In the lab, SnO2 (P42/mnm) shows a C11 of 261.7 GPa (cassiterite (rutile structure), 298 K), a C12 of 177.2 GPa (single crystal), a C13 of 155.5 GPa (cassiterite (rutile structure), 298 K), a C33 of 449.6 GPa (single crystal) and a C44 of 103.1 GPa (single crystal, 300 K). We ran PET-OMat-S (machine-learned potential) on rutile SnO2 [P42/mnm] and found that its stiffness matrix element C11 is -76.63 GPa, its stiffness matrix element C12 is 423.8 GPa, its stiffness matrix element C13 is 126.8 GPa, its stiffness matrix element C33 is 370.6 GPa and its stiffness matrix element C44 is 85.84 GPa.

When a 2D slab of GeBiSbTe₄ (parallel bilayer, Te-on-Ge stacking) is calculated with DFT-LDA (remark: doubtful), the EA is 5.44 eV.

When hexagonal KSnSb [#186] is calculated with r²SCAN, the bulk modulus K is 24 GPa.

We ran GGA-PBEsol on Y4AlGaN6 [P-3m1] (2 + 2 superlattice) (remark: doubtful: it includes the strain energy of another functional's geometry) and found that its ΔEf is -1.38 eV/atom.

When tetragonal FeRuCo₃Ni₃ [#115] ((1,1) superlattice) is calculated with PET-OMat-S (machine-learned potential), the cell volume per atom is 11.4 Å³/atom.

When tetragonal Ba₂SnGeO₆ [#123] ((1,1) superlattice) is calculated with MACE-MPA-0 (machine-learned potential), the G_VRH is 88.79 GPa and the Hill-averaged Young's modulus is 218.8 GPa.

When monoclinic SnGeSeS [#6] ((3,3) superlattice) is calculated with GGA-PBE, the volumetric mass density is 5.122 g/cm^3, the unit-cell edge length a is 7.012 Å, the lattice constant b is 4.029 Å, the unit-cell edge length c is 20.82 Å, the lattice angle β of the conventional cell is 90.22 degrees and the mean interatomic distance between sulfur and its 6 nearest neighbouring atoms is 2.884 Å.

When tetragonal SrSe₂ [#139] is calculated with GLLB-SC, the conduction-band effective mass is 0.51 m_0.

When monoclinic GaAlO₃ [#8] is calculated with GGA-PBEsol, the cell volume per atom is 10.0 Å³/atom.

We ran PET-MAD-S 1.6 (machine-learned potential) on SrZnNF [P4/nmm] and found that its ΔEf is -1.79 eV/atom.

When a 2D slab of GeC (bilayer, parallel stacking, C over C) is calculated with rev-vdW-DF2, the unit-cell edge length a is 3.230 Å, the mean NN distance is 1.865 Å, the geometric thickness (center to center of the outermost atoms) is 4.164 Å and the distance between the centres of the two layers is 4.156 Å.

When CsRbSe [P4/nmm] (1 + 1 superlattice) is calculated with GGA-PBEsol, the volumetric mass density is 3.679 g/cm^3, the mean NN distance is 3.501 Å, the unit-cell edge length a is 5.745 Å, the unit-cell edge length c is 8.135 Å, the mean interatomic distance between rubidium and its 4 nearest neighbouring atoms is 3.462 Å and the mean interatomic distance between cesium and its 4 nearest neighbouring atoms is 3.578 Å.

We ran PBE+D3(BJ) on a sheet of HfSeTe (two layers, parallel, Te over Se) and found that its average DOS within approximately ±0.2 eV of the Fermi level is 0.215 states/eV per atom and its adhesion energy between the two layers is 0.288 J m-2.

We ran r²SCAN on IrPd [P4/mmm] (1 + 1 superlattice) and found that its ρ0 × λ (∥ c) is 4.710 10⁻¹⁶ Ω m².

We ran r²SCAN on rhombohedral Sb₂FeGaO₆ [#146] (remark: not the ground state; doubtful: it includes the strain energy of another functional's geometry) and found that its ΔEf is -1.57 eV/atom.

We ran GGA-PBE on monoclinic Ta₂W₂GeSi₇ [#6] ((2,2) superlattice) (remark: doubtful: it includes the strain energy of another functional's geometry) and found that its ΔEf is -0.32 eV/atom.

When monoclinic Sn₂Ge₂SeSTe₂ [#6] ((2,2) superlattice) is calculated with GGA-PBEsol (remark: doubtful: the gap is so narrow that the bands may be inverted), the hole eff. mass (directional harmonic avg.) is 0.396 m_0.

We ran GGA-PBEsol on rhombohedral YbTlSSe [#160] and found that its unit-cell edge length a is 4.020 Å, its unit-cell edge length c is 21.73 Å, its volumetric mass density is 8.001 g/cm^3, its mean NN distance is 2.845 Å and its mean interatomic distance between thallium and its 6 nearest neighbouring atoms is 3.140 Å.

When hexagonal PbMgSe₂ [#186] is calculated with GGA-PBEsol, the conduction-band effective mass is 0.66 m_0.

When tetragonal Cu₂MnSnSe₂S₂ [#113] ((2,2) superlattice) is calculated with GGA-PBE, the average DOS within approximately ±0.4 eV of the Fermi level is 0.202 states/eV per atom, the spin polarisation in the vicinity of the Fermi level is 10.91 % and the maximum local spin moment is 4.114 Bohr magnetons.

We ran LAK on rhombohedral Ag₂TaNbO₆ [#148] ((1,1) superlattice) and found that its hole eff. mass (directional harmonic avg.) is 1.803 m_0.

When MoTaS4 [P-6m2] is calculated with r2SCAN+rVV10, the average DOS within approximately ±0.4 eV of the Fermi level is 0.314 states/eV per atom.

When a 2D slab of MnBi₂Te₄ (bilayer, parallel stacking, Te over Te) is calculated with r2SCAN+rVV10, the EA is 4.02 eV.

When monoclinic MgCdHg₄Se₆ [#5] ((1,1) superlattice) is calculated with GGA-PBEsol, the ΔEf is -0.39 eV/atom.

When a 2D slab of MoTe₂ (double layer, interlayer rotation 180°, Te–Te eclipsed across the interface) is calculated with optB86b-vdW, the EA is 3.96 eV.

When a 2D slab of ordered In₀.₅Ga₀.₅S (parallel bilayer, S-on-Ga stacking) is calculated with PBE+D3 (remark: doubtful), the EA is 4.34 eV.

When rhombohedral PbSiGe₂ [#160] is calculated with TPSS (remark: doubtful: it includes the strain energy of another functional's geometry), the ΔEf is 0.27 eV/atom.

We ran rVV10 on a 2D slab of WSeTe (two monolayers stacked with a 180° twist, selenium over hollow sites) (remark: doubtful) and found that its valence band maximum below the vacuum level is 4.21 eV.

When hexagonal HfSiC₂ [#186] is calculated with MS2, the hole eff. mass (directional harmonic avg.) is 1.098 m_0.

When tetragonal MgZnCd₂Te₄ [#115] ((2,2) superlattice) is calculated with PET-MAD-S 1.6 (machine-learned potential), the ΔEf is -0.71 eV/atom.

We ran GGA-PBEsol on hexagonal Y₂Fe₂CuNi₆Pt [#187] ((1,1) superlattice) and found that its magnetic moment is 0.59 μB/atom.

When orthorhombic MnNiAs [#25] is calculated with GGA-PBEsol, the unit-cell edge length a is 3.545 Å, the lattice constant b is 3.608 Å, the unit-cell edge length c is 5.923 Å, the volumetric mass density is 8.264 g/cm^3, the mean NN distance is 2.344 Å and the mean interatomic distance between manganese and its 9 nearest neighbouring atoms is 2.537 Å.